Q: What does DD-PBE0+SOC give for HS2Sb (C2/m) (+2.4% biaxial strain in the (010) plane, other dimensions held)?
A: The computed min. direct gap is 2.281 eV.

Task: estimate the GW (G₀W₀@r2SCAN) result for SnSi3 (P-4m2) (+3% uniaxial strain along [100]).
Answer: computed min. direct gap 0.714 eV

Task: estimate the HSE06+D3(BJ) result for rhombohedral MoS2 (-1.6% biaxial strain in the (0001) plane).
Answer: computed min. direct gap 2.429 eV

Q: What does ωB97X give for BaLaNO (R3m)?
A: The computed min. direct gap is 6.668 eV.

Task: estimate the optB86b-vdW result for AlAsGa6Sb6 (Imm2) (remark: doubtful: the gap is so narrow that the bands may be crossed or inverted).
Answer: computed min. direct gap 0.051 eV

Task: estimate the M06-SX result for wurtzite ZnS (P63mc) (-1.2% uniaxial strain along [11-20]).
Answer: computed min. direct gap 3.547 eV
Measurements on unstrained ZnS (2H, P63mc) find a band gap of 3.91 eV (2 K, gap at Gamma).

Task: estimate the HLE17 result for Au3KNa2P2 (R-3m) (+3% shear strain between [1-100] and [0001]).
Answer: computed min. direct gap 1.432 eV

Task: estimate the r²SCAN result for InAl2BP4 (R3m) (at 4 GPa).
Answer: computed min. direct gap 0.405 eV

Task: estimate the r²SCAN result for HgMg3S4 (P-43m) (at 2 GPa).
Answer: computed min. direct gap 2.493 eV

Q: What does LDA give for Ba3Nb2O9Sr (P-3m1)?
A: The computed min. direct gap is 2.962 eV.

Q: What does HSE give for Cs2NaGaCl6 (Fm-3m)?
A: The computed min. direct gap is 4.257 eV.

Q: What does GGA-PBEsol give for AlAsCdSe (R3m)?
A: The computed min. direct gap is 1.025 eV.

Q: What does GGA-PBEsol give for KO3Ta (Cmmm)?
A: The computed min. direct gap is 2.801 eV.
Experiment gives KO3Ta (Pm-3m) a smallest direct gap of 4.35 eV (single crystal, spectroscopic ellipsometry).

Task: estimate the HSE result for As3GaIn4P2 (Imm2).
Answer: computed min. direct gap 0.800 eV

Q: What does HSE give for Cl6Rb2S (Fm-3m) (on the lattice of Rb2SeCl6)?
A: The computed min. direct gap is 3.155 eV.

Task: estimate the HSE result for MgN2Sn (R3m).
Answer: computed min. direct gap 0.724 eV
In experiments on MgN2Sn (alloy, Fm-3m), the band gap is 2.3 eV.

Q: What does GGA-PBEsol give for AlIrLiTa (F-43m) (+1.5% biaxial strain in the (001) plane)?
A: The computed min. direct gap is 1.216 eV.

Task: estimate the HSEsol result for PtS (P4_2/mmc) (at 9 GPa).
Answer: computed min. direct gap 1.648 eV
Measurements on PtS (P42/mmc) at ambient pressure find an optical gap of 0.8 eV (298 K).

Q: What does SCAN+rVV10 give for MgZnO2 (P-3m1) (at 20 GPa) (remark: doubtful: the cell isn't fully relaxed)?
A: The computed min. direct gap is 3.058 eV.
In the lab, MgZnO2 (alloy, P63mc) shows a band gap of 4.5 eV (film).

Task: estimate the HSE result for AlB2GaN4 (Amm2) (-0.8% biaxial strain in the (001) plane).
Answer: computed min. direct gap 4.551 eV

Q: What does HSE give for Al2PSb (R3m)?
A: The computed min. direct gap is 1.228 eV.

Task: estimate the evGW0@r2SCAN result for AlH5Rb2 (P4/mmm).
Answer: computed min. direct gap 5.391 eV

Task: estimate the HSE result for Bi2CaMg2 (P-3m1) (at 2 GPa).
Answer: computed min. direct gap 1.273 eV

Q: What does r²SCAN give for CaFH2Rb (P4/mmm)?
A: The computed min. direct gap is 3.562 eV.